Computed values

PET-MAD-S 1.6 (machine-learned potential) gives AlB2-type NbB2 (P6/mmm) a compression modulus of 198 GPa.
PBEsol predicts that Ti2WCN2 (Imm2) has a density of 9.124 g/cm3, a mean distance to the closest neighbouring atom of 2.098 Å, a cell length a of 3.015 Å, a b-axis lattice constant of 4.240 Å, a c lattice constant of 9.101 Å and an average distance from the W site to its 6 nearest neighbors of 2.146 Å.
As measured, unstrained AlN (P63mc) has a = 3.111, c = 4.978 Å. As measured, unstrained AlN (hexagonal, P63mc) has a density of 3.26 g/cm³ (theoretical). PBEsol gives wurtzite aluminium nitride (-0.5% uniaxial strain along [1-100]) a cell length a of 3.103 Å, a c lattice constant of 4.989 Å, a density of 3.261 g/cm3, a mean distance to the closest neighbouring atom of 1.888 Å, a minimum distance from Al to its nearest neighbors of 1.888 Å and a longest Al–X distance (X = first-shell neighbor) of 1.903 Å.
PET-MAD-S 1.6 (machine-learned potential) predicts that GeCuPF (P4/mmm, #123) has a Voigt–Reuss–Hill shear modulus of 43.75 GPa, a Hill Young's modulus E_H of 112.8 GPa, an elastic stiffness constant C11 of 126.4 GPa, an elastic stiffness constant C12 of 40.19 GPa, an elastic stiffness constant C13 of 58.55 GPa and an elastic stiffness constant C33 of 310.1 GPa.
When PdS2 (Pbca) is measured, the volume is 18.99 Å³/atom (diffraction). PBE+D3(BJ) gives PdS2 (palladium disulfide) (P6_3/mmc, #194) a mean atomic volume of 20.1 Å³/atom.
r2SCAN gives MnFe2Pt3Ni6 (Pmm2, #25) a N(E) within ~0.4 eV of E_F of 0.514 states/eV per atom, a spin polarization near E_F of -39.90 % and a largest atomic spin magnetic moment of 3.792 μ_B.
r2SCAN predicts that TiMoAlC (P-3m1, #164) has a mean atomic volume of 13.5 Å³/atom.
MACE-MPA-0 (machine-learned potential) predicts that Cs2Cd3N2Se (P6/mmm) has a compression modulus of 28 GPa.
PBE+D3(BJ) gives As2Te (P4/nmm, #129) a mean atomic volume of 24.4 Å³/atom.
PBEsol predicts that a sheet of CaH2O2 has a lowest zone-centre optic mode frequency (negative when imaginary) of 246.1 cm-1.
Experiment gives unstrained Ta2O5 (Amm2) a band gap of 4.0 eV (powder, diffuse reflectance). PBE predicts that Ta2O5 (ditantalum pentoxide) (Pmmn, #59) (-1.5% uniaxial strain along [010]) has a calculated lowest direct bandgap of 3.092 eV.
SevenNet-0 (machine-learned potential) predicts that ThSbSe (P4/nmm) (remark: without LO-TO splitting) has a highest phonon wavenumber at q = 0 (without LO–TO splitting) of 135 cm-1.
PBE+D4 gives a 2D slab of Bi2Te2S (+1% biaxial strain in its plane) an E_vac − E_VBM of 5.48 eV.
PBE+D3(BJ) predicts that fcc aluminium (remark: doubtful) has a mean Fermi speed of 14.64 10⁵ m/s.
LDA+SOC predicts that ordered Hf0.5Zr0.5Mo2 (F-43m, #216) (-3% uniaxial strain along [001]) has a calculated electronic band gap of 0.00 eV.
GW (G₀W₀@PBE) gives cubic lead(II) titanate (Pm-3m, #221) a calculated lowest direct bandgap of 3.050 eV.
PBE gives ZrReB4 (P-6m2, #187) a N(E) within ~0.4 eV of E_F of 0.291 states/eV per atom.
rVV10 predicts that a sheet of GeS (+2% biaxial strain in its plane) has an E_vac − E_VBM of 5.27 eV.
r2SCAN predicts that Ti3P2Se3 (P-62m, #189) (remark: doubtful: it includes the strain energy of another functional's geometry) has an E_form of -0.79 eV atom⁻¹.
GFN1-xTB (tight binding) gives NbWS4 (P-6m2, #187) (+1.5% biaxial strain in the (0001) plane) a N(E) within ~0.2 eV of E_F of 0.772 states/eV per atom, an elastic strain energy of 4.652 meV atom⁻¹ and a mean in-plane stress (negative in compression) of 2.697 GPa.
r2SCAN gives CuInGeSe4 (I-4, #82) (+1% biaxial strain in the (001) plane) an ε_⊥ (normal to the (001) plane) of -1.209 %.
SevenNet-l3i5 (machine-learned potential) predicts that Sc3Ga2AlN6 (Cm) (-0.8% biaxial strain in the (100) plane) has an elastic strain energy of 1.586 meV atom⁻¹ and a mean in-plane stress (negative in compression) of -2.555 GPa.
PBE+SOC predicts that Ag3Se2 (P-42_1m, #113) (on the lattice of Cu3Se2) has a N(E) within ~0.2 eV of E_F of 0.636 states/eV per atom.
LDA predicts that ordered HgS0.5Se0.5 (P3m1, #156) (-1% biaxial strain in the (0001) plane) has an elastic strain energy of 1.728 meV atom⁻¹ and a mean in-plane stress (negative in compression) of -0.915 GPa.